Compound	Space group	System	Theory	Mean atomic volume [Å³/atom]	observed
AlMnRuZr	F-43m, no. 216	under uniaxial strain of -0.8% in the [001] direction	PET-OMat-S (machine-learned potential)	15	-
ilmenite-type MgGeO3	-	R-3 site ordering, fraction of unlike pairs = 25%	PBEsol	10	MgGeO3 (R-3): volume 9.67 Å³/atom (diffraction)
Ag2Pd6B	Fm-3m, no. 225	-	r2SCAN	15	-
CdGeTeO6	P-31m	-	MACE-MPA-0 (machine-learned potential)	14	-
Hf6CN2	P-31m, no. 162	-1.5% isotropic strain within the (10-10) plane	PBEsol	15	-
Zn6HgTe7	R3m, no. 160	-	r2SCAN	29	-
GaIn3Sb4	P-4m2, no. 115	-	PBEsol	33	-
FeMn5	Cmmm, no. 65	-	HSE12s	18	-
RuCo2NiIrAl5	Amm2	-	MACE-MPA-0 (machine-learned potential)	13	-
RuCrTi2	Fm-3m, no. 225	-	PBEsol	14	-
Au2MgF12	P-4m2, no. 115	under 0.5 GPa	LDA	14	-
CdB2O4	Cccm	-	PBEsol	9	-
PtLa4SeS2	P2/m, no. 10	-	PBEsol	26	-
NiPd4Co5	P3m1, no. 156	-	MACE-MPA-0 (machine-learned potential)	13	-
Ir6Ge2Si	P-62m, no. 189	-	rMS-RPBEl	14	-
C9H7N3OSe	P-1, no. 2	-	r2SCAN+D3(BJ)	11	-